DFT results

When GeSi4C4Sn [Imm2, orthorhombic] (+2% biaxial strain in the (001) plane) is calculated with DFT (PBE), the volume per atom is 13 A^3/atom.

When GeSiCSn [Pmm2, orthorhombic] is calculated with LAK, the DOS within ~0.2 eV of EF is 0.260 states/eV per atom and the mean carrier speed at the Fermi energy is 8.569 10⁵ m/s.

We ran SevenNet-0 (machine-learned potential) on Ti2N2O [Cmc21, orthorhombic] and found that its GH is 24.03 GPa, its modulus of elasticity (Hill average) is 60.76 GPa, its Poisson's ratio νH in the Hill approximation is 0.264, its polycrystalline P-wave velocity is 5.162 km/s, its polycrystalline transverse sound velocity is 2.921 km/s and its Debye temperature derived from elastic moduli is 380.1 K.

We ran optB88-vdW on GaSb [I-4m2] and found that its DOS within ~0.2 eV of EF is 0.427 states/eV per atom and its mean carrier speed at the Fermi energy is 11.11 10⁵ m/s.

We ran DFT (r2SCAN) on InAl6Sb5As2 [Imm2, orthorhombic] and found that its theoretical smallest valence-to-conduction band gap at the same k-point is 1.102 eV.

We ran DFT (r2SCAN) on NbMoN2 [P-3m1, trigonal] and found that its DOS within ~0.2 eV of EF is 0.397 states/eV per atom and its mean carrier speed at the Fermi energy is 6.066 10⁵ m/s.

When HfSi5N8 [I-4, tetragonal] is calculated with B3LYP, the theoretical smallest valence-to-conduction band gap at the same k-point is 5.432 eV.

We ran MS2 on NaGeI3 [R3m] and found that its theoretical smallest valence-to-conduction band gap at the same k-point is 1.079 eV.

We ran DFT (PBEsol) on Pd2PtCo3O6 [C2/m] (-0.75% biaxial strain in the (010) plane) and found that its d_max from Co to its first coordination shell is 1.887 Å and its εzz (z normal to the (010) plane) is 0.702 %.

When a two-dimensional crystal of ZrS2 (+1% biaxial strain in its plane) is calculated with DFT (PBE), the minimum optical phonon frequency ω_min at the Γ point (imaginary modes negative) is 142.6 1/cm.

We ran DFT (PBE) on tetragonal perovskite SrRuO3 [I4/mcm, tetragonal] and found that its DOS within ~0.2 eV of EF is 0.437 states/eV per atom, its spin polarisation near the Fermi level is -36.01 % and its largest local magnetic moment (spin contribution) is 1.315 μ_B. In experiments on SrRuO3 (Pnma), the ordered moment is 1.4 μB (for Ru, at a low temperature, by neutron diffraction, on a powder).

We ran PW91 on MgPbZn3S5 [R3m] and found that its directional harmonic mean hole mass ⟨1/mh*⟩⁻¹ is 1.516 m₀.

We ran GFN1-xTB (tight binding) on rock-salt TiN [Fm-3m, cubic] (-1.5% uniaxial strain along [001]) and found that its minimum optical phonon frequency ω_min at the Γ point (imaginary modes negative) is 270.4 1/cm.

When Rb2KTaO8 [I-42m, tetragonal] is calculated with DFT (PBEsol), the unit cell dimension a is 7.015 Å, the lattice parameter c is 7.796 Å, the density is 4.493 g/cm3 and the mean NN distance is 1.857 Å.

When B4Al2Sb2PN3 [Pm, monoclinic] is calculated with MACE-MPA-0 (machine-learned potential) (remark: without LO-TO splitting), the highest-frequency Γ mode without LO–TO splitting is 935 1/cm.

When CuCo2AlO4 [C2/m, monoclinic] is calculated with AM05, the DOS within ~0.2 eV of EF is 0.320 states/eV per atom.

When zinc-blende SiGe (-0.8% biaxial strain in the (001) plane) is calculated with Tersoff (force field), the strain energy per atom is 1.318 meV/atom and the mean biaxial stress (tension positive) is -1.250 GPa.

When LaMn2Si2 [I4/mmm] (+3% biaxial strain in the (001) plane) is calculated with PET-OMat-S (machine-learned potential), the volume per atom is 18 A^3/atom. Experimentally, unstrained LaMn2Si2 (I4/mmm) has a volume of 17.96 Å³/atom (diffraction).

When Ta2NbN3 [P-6m2, hexagonal] is calculated with LAK, the DOS within ~0.2 eV of EF is 0.031 states/eV per atom.

When t-HfO2 (+3% biaxial strain in the (001) plane) is calculated with DFT (PBEsol), the unit cell dimension a is 3.659 Å, the lattice parameter c is 5.078 Å, the density is 10.28 g/cm3, the mean NN distance is 2.086 Å, the minimum first-shell distance around O is 2.086 Å and the d_max from O to its first coordination shell is 2.086 Å. Measurements on unstrained HfO2 (phase not stated) find a density of 10.2 g/cm³.

When ThTi2O6 [C2/c, monoclinic] (-1% uniaxial strain along [010]) is calculated with DFT (r2SCAN), the unit cell dimension a is 10.84 Å, the lattice constant b is 8.508 Å, the lattice parameter c is 5.219 Å, the density is 6.447 g/cm3, the mean NN distance is 1.957 Å and the minimum first-shell distance around Ti is 1.862 Å. Experimentally, ThTi2O6 (C2/c) has a = 10.799, b = 8.57, c = 5.192 Å (single crystal, single-crystal XRD, on the paper's own axes). Experimentally, unstrained ThTi2O6 (α, C2/c) has a density of 6.462 g/cm³ (single crystal, from lattice constants, X-ray).

We ran PBE+D3(BJ) on Cu2ClI [P4mm, tetragonal] and found that its B0 is 25 GPa.

We ran vdW-DF-cx on MnWCoNi [Fmmm, orthorhombic] (-0.75% biaxial strain in the (001) plane) and found that its density of states at the Fermi level is 1.337 states/eV per atom.

When Ca2PbSnF8 [P4mm, tetragonal] is calculated with PET-MAD-S 1.6+D3(BJ) (machine-learned potential) (remark: without LO-TO splitting), the highest-frequency Γ mode without LO–TO splitting is 500 1/cm.

When SnGeSi4 [P-1, triclinic] (-1.5% uniaxial strain along [010], other dimensions held) is calculated with DFT (PBEsol), the theoretical smallest valence-to-conduction band gap at the same k-point is 0.752 eV.

When GaB7N8 [Imm2, orthorhombic] is calculated with rev-vdW-DF2, the directional harmonic mean hole mass ⟨1/mh*⟩⁻¹ is 0.806 m₀.

When L12 MnZn3 [Pm-3m] is calculated with DFT (PBE) (remark: not the ground state), the minimum optical phonon frequency ω_min at the Γ point (imaginary modes negative) is 139.5 1/cm.

We ran DFT (PBE) on RbScTi2O6 [I-42m, tetragonal] and found that its directional harmonic mean hole mass ⟨1/mh*⟩⁻¹ is 1.091 m₀.

We ran DFT (PBEsol) on WMoN2 [Imm2] (-1% uniaxial strain along [100]) and found that its strain energy per atom is 1.730 meV/atom and its σ (uniaxial, tension positive) is -5.518 GPa.

We ran DFT (PBEsol) on a two-dimensional crystal of ZrSSe and found that its average in-plane Young's modulus of the sheet is 69.38 N/m.

When a two-dimensional crystal of WMoS4 (-1.5% biaxial strain in its plane) is calculated with HSEsol, the electron affinity χ is 3.8 eV.

We ran PET-OMat-S (machine-learned potential) on CoZnSiO4 [Imma, orthorhombic] and found that its GH is 69.44 GPa and its modulus of elasticity (Hill average) is 182.9 GPa.